compound  symmetry  system  functional  remark  net spin moment [μB/atom]  expt.
MnFe3Ni12  P4/mmm  -  HISS  -  1.47  -
NiCo  Pm-3m, #221  -  DFT-PBEsol  -  1.17  Co0.5Ni0.5 (alloy, fcc, Fm-3m): saturation moment per atom = 1.173 μB (298 K)
Rh4NiCu  P3m1  -2.4% uniaxial strain along [0001]  DFT (LDA)  -  0.18  -
TaNbVWTe8  Cm, #8  biaxial ε∥ = +3%, (100) plane  rVV10  doubtful  0.14  -
RbCrSe2  R-3m  on the lattice of CsCrSe2  PBEsol+SOC  -  0.75  -
Sr2UNiO6  Fm-3m, #225  -  PBEsol+U  -  0.20  -
Fe5Co2Ni  I4/mmm, #139  biaxial ε∥ = +2%, (001) plane  DFT-PBEsol  -  2.16  -
FeIr8  I4/mmm, #139  -  TM  -  0.19  -
CrNi6Ge  P4/mmm, #123  -  AM05  -  0.24  -
Nb4Ti4Ru4Al3Ga  P-43m, #215  -  MS-PBEl  -  0.50  -
TiAl3-type VPt3  -  -1% [001] uniaxial strain  DFT-r2SCAN  -  0.26  unstrained VPt3 (I4/mmm): saturation moment per atom = 0.025 μB (4.2 K, high-field magnetization to 150 kOe)
NiPt2  Cmmm, #65  -  SCAN+rVV10  -  0.52  -